First-principles data

Formula, Symmetry, Case, Method, Remark, Result, experiment
InTi4N3, P6_3/mmc, -, the RPA on formation and cohesion (on r2SCAN's orbitals), from fcc In and hcp Ti, formation energy from exact exchange plus RPA correlation (EXX+RPA) -1.45 eV per atom, -
PN2H, P2_12_12_1, -, diffusion Monte Carlo on cohesion (with LDA's fixed nodes), -, E_coh (DMC) 4.32 eV per atom, -
V4Si4O13, P-1, -, r2SCAN+U+rVV10, -, magnetic moment per atom 0.00 μ_B/atom, -
NdFeO3, Pnma, (120) surface, r2SCAN+U, -, surface energy σ 1.46 J/m^2, -
VW3, Fm-3m, -, DFT-r2SCAN, -, logarithmic moment ω_log of the Eliashberg spectral function at the r2SCAN level 21.1 meV; twice the first moment of the Eliashberg function α²F(ω) in r2SCAN 109 meV², -
Cs4SiS4, P4_2/nmc, -, AMSET (on r2SCAN's bands), -, electron mobility in the cell 7.9 cm²/(V s); hole mobility (μh) of the cell's absorber 1.2 cm²/(V s), -
MgNi2O3, Immm, -, DFT-r2SCAN, -, ρ 5.77 g/cm³; E_compound − E_competing phases 8 meV per atom; cohesive energy (E_coh) 5.03 eV per atom, -
BaSrAlSbO6, F-43m, -, DFT-r2SCAN, -, volume per atom 12.2 Å³ per atom, -
elpasolite Cs2LiYCl6, Fm-3m, -, r2SCAN+rVV10, -, modulus of elasticity in shear 15 GPa; modulus of elasticity in tension 37 GPa, -
Bi2CoFeO6, Cm, -, DFT-HSE06, -, computed energy gap 2.84 eV, -
Pt7Cu, Fm-3m, -, DFT-r2SCAN, -, volume per atom 14.9 Å³ per atom, volume = 14.77 Å³/atom (diffraction)
LiBeP, P4/nmm, -, DFT-r2SCAN, -, ρ 1.99 g/cm³; E_compound − E_competing phases -127 meV per atom; cohesive energy (E_coh) 3.59 eV per atom, density = 1.98 g/cm³ (anti-PbFCl type)
ScAsS4, P-1, -, r2SCAN+rVV10, -, mass fraction released as S in the first step 12.9 %, -
BaTa6O16, Amm2, -, DFT-r2SCAN, -, volume per atom 13.1 Å³ per atom, -
Hf3Fe2Si3(010) surface, Cmcm, -, DFT-r2SCAN, -, surface energy σ 1.89 J/m^2, -
V4Mn3Os, Pmmm, -, OFR2, -, ρ 9.63 g/cm³; Fermi-level density of states 0.48 per eV per atom, -
ZnBeTe2, I-42d, -, DFT-HSE06, -, computed smallest valence-to-conduction band separation at the same k-point 2.87 eV, -
LiIr3, Imm2, -, DFT-r2SCAN, -, modulus of elasticity in shear 124.2 GPa; modulus of elasticity in tension 323 GPa, -
FeS2Cl5, P1, -, a test of r2SCAN's magnetic order (no splitting calculated), not an altermagnet, mean altermagnetic spin-splitting energy calculated with the HSE06 hybrid functional 0.000 eV, -
ZrTaN3, Pnma, -, DFT-r2SCAN, -, bulk modulus B 284 GPa, -
Co9Se8, Fm-3m, -, DFT-r2SCAN, -, volume per atom 16.6 Å³ per atom, -
Fe4Ni5, I4/mmm, "double counting: fixed, bands: pbesol, kelvin: 600", PBEsol+DMFT at 600 K with a fixed double counting, -, magnetic-ion contribution to the states at the poorer edge of the DMFT gap (0 if there is no gap or a wide band sets it) 0.00 %, -
BaSrSiS4, P2_1/m, -, diffusion Monte Carlo on cohesion (with LDA's fixed nodes), -, E_coh (DMC) 4.71 eV per atom, -
Co3Al, Fm-3m, -, DFT-r2SCAN, -, volume per atom 11.3 Å³ per atom, -